Computed values

Ir2InO6 (iridium indium oxide) (P-31m)
functional: r²SCAN
atomic volume: 12 Å³/atom

intermetallic VIr2Zn (P4/mmm)
functional: PBEsol
atomic volume: 13 Å³/atom

AlGaP2Te4Se4 (P1)
functional: HSE06
atomic volume: 31 Å³/atom

Sc2Mn3ZnCd3 (Cm)
functional: PBEsol
atomic volume: 16 Å³/atom

MgAl2SnO6 (magnesium aluminum tin oxide) (R3)
functional: HSE06
atomic volume: 10 Å³/atom

Ba5Nb4O15 (barium niobium oxide) (P-3m1)
functional: MACE-MPA-0 (machine-learned potential)
atomic volume: 15 Å³/atom
measured: volume 14.28 Å³/atom (298 K, diffraction)

intermetallic Ir2NiRu5Cu4 (Cm)
functional: PBEsol
atomic volume: 13 Å³/atom

BaRhIrSn2 (I-4m2)
functional: r2SCAN+SOC
atomic volume: 24 Å³/atom

intermetallic MoIr5Al4 (P4/mmm)
functional: PBEsol
atomic volume: 14 Å³/atom

Zr6AgZn (Pm-3)
functional: PBEsol
atomic volume: 20 Å³/atom

intermetallic Pt6Cu8SnPb (P-1)
functional: r²SCAN
atomic volume: 14 Å³/atom

intermetallic Mg3PtAu2 (P4/mmm)
functional: PET-MAD-S 1.6 (machine-learned potential)
atomic volume: 17 Å³/atom

Cd2Hg2ZnSe5 (Cm)
functional: HSE06
atomic volume: 28 Å³/atom

intermetallic HfMnIr2 (Fm-3m)
functional: r²SCAN
atomic volume: 16 Å³/atom

Pb5SSe4 (I4/m)
functional: r²SCAN
atomic volume: 29 Å³/atom

Y6NiSi2 (P-62m)
functional: r²SCAN
atomic volume: 25 Å³/atom

ordered Cd0.5Hg0.5Se0.25Te0.75 (Cm)
functional: r²SCAN
atomic volume: 34 Å³/atom

intermetallic NiAl4 (I4/mmm)
functional: PBEsol
atomic volume: 14 Å³/atom

ordered Y2Fe2In0.5Ga0.5 (C2/m)
functional: r2SCAN+rVV10
atomic volume: 20 Å³/atom

Ti2MnRh2AuAlGa (I2_12_12_1)
functional: r²SCAN
atomic volume: 14 Å³/atom

hexagonal lanthanum chloride (P6_3/m)
functional: r²SCAN
atomic volume: 27 Å³/atom

InAl2NP2 (I-4m2)
functional: r²SCAN
atomic volume: 18 Å³/atom

intermetallic V3Mo8 (C2/m)
functional: r2SCAN+SOC
atomic volume: 15 Å³/atom

intermetallic LaRh2Pt3 (Cmmm)
functional: PBEsol
atomic volume: 18 Å³/atom